DFT results

compound; symmetry; case; theory; remark; IP [eV]; observed
(1 1 0) gallium arsenide surface; -; 10.1 Å film; PBE+D3(BJ); -; 4.87; ionisation energy 5.49 eV ((110) face, photothreshold)
(0 0 1) stannous fluoride surface; P4_12_12, no. 92; 10.6 Å film; DFT (PBE); -; 5.62; -
(1 0 0) InGaSb2 surface; Pmn2_1, no. 31; 6.7 Å film; DFT (PBE); -; 4.66; -
chalcopyrite BeSiAs2; I-42d; (110) surface, 11.3 Å film; HSE06@PBE; -; 5.54; -
(11-20) PbSiGe2 surface; R3m, no. 160; 4.2 Å film; DFT (PBEsol); -; 4.71; -
(11-20) CaGaGeH surface; P3m1, no. 156; 8.3 Å film; LAK; -; 4.30; -
Hg2Zn3S5; -; slab cut parallel to the (11-20) plane, about 8 Å thick (on the ordered crystal's own axes), with Se for the outermost S; PBE0@PBE; -; 6.79; -
SnSiGe; Cm; (010) surface, 8.4 Å film, hydrogen-capped; PBE0; -; 5.36; -
Ga4Te2SeS; Cm; sheet, 3 layers; DFT (LDA); doubtful; 5.20; -
HgGeBr3Cl3; -; 2D sheet; HSE06@PBE; doubtful; 7.77; -
(0 1 0) silica surface; Pna2_1, no. 33; 10.6 Å film; DFT (PBE); -; 8.01; SiO2 (amorphous): ionisation energy 9.4 eV
(1 1 0) cesium strontium chloride surface; Cmcm, no. 63; 12.4 Å film; HSE06@PBE; -; 7.70; -
PbSnO2; P4/nmm, no. 129; 2D sheet, 3 layers; r2SCAN+D3(BJ); doubtful; 3.39; -
Y2CSe; -; (11-20) film, about 7 Å thick (on the ordered crystal's own axes), with S for the outermost Se; DFT (PBE); -; 3.15; -
AlAs; -; (110) film, about 8 Å thick, with Sb for the outermost As; PBE0@PBE; -; 5.41; -
alpha-GeSe; Pnma; sheet, 2 layers; rev-vdW-DF2; -; 4.73; GeSe (orthorhombic layered, Pnma): ionisation energy 5.48 eV (XPS)
Hf2S3Se; Cm, no. 8; 2D sheet, 1 layer; PBEsol+D3(BJ); -; 5.86; -
K2Au2GeSe4; -; (010) film, about 10 Å thick (on the ordered crystal's own axes), with S for the outermost Se; PW91; -; 5.07; -
Li2ZrN2; P-3m1; (10-11) surface, 7.5 Å film; DFT (PBEsol); -; 3.39; -
germanium telluride; -; slab cut parallel to the (11-20) plane, about 8 Å thick, with Sn for the outermost Ge; r2SCAN+rVV10; -; 4.17; -
BiSb3S3Te3; -; sheet; revPBE+D3(BJ); doubtful; 4.82; -
antimony trisulfide; R-3m, no. 166; 2D sheet, 1 layer; DFT (LDA); -; 5.79; -
MnZnCl4; -; 2D sheet; DFT (PBE); -; 6.37; -
(1 1 1) antifluorite sodium oxide surface; -; 12.8 Å film; DFT (PBE); -; 2.75; -
(11-20) Ga2AlAs3 surface; P3m1, no. 156; 10.1 Å film; hybrid DFT (HSE06); -; 5.51; -
Li2NbBiO6; R-3; (11-20) surface, 5.2 Å film; HSE06@PBE; -; 7.98; -
(11-20) PbSnSSe surface; R3m, no. 160; 4.2 Å film; HSEsol; -; 5.14; -
(1 1 0) gallium phosphide surface; -; 9.6 Å film; HSE06@PBE; -; 5.75; ionisation energy 5.98 eV (single crystal, (110) face, 1x1 surface)
HfSSe; C2/m, no. 12; 2D sheet, 5 layers; HSE06@PBE; -; 6.22; -
CdZnTe2; Pmn21; (100) surface, 4.5 Å film; DFT (PBE); -; 5.58; -
BaNa2S2; P-3m1; (11-20) surface, 11.4 Å film; DFT (PBE); -; 4.30; -
(0 0 1) β-cesium chloride surface; -; 10.6 Å film; DFT (r2SCAN); -; 6.08; CsCl (Pm-3m): ionisation energy 7.71 eV (photoelectric threshold)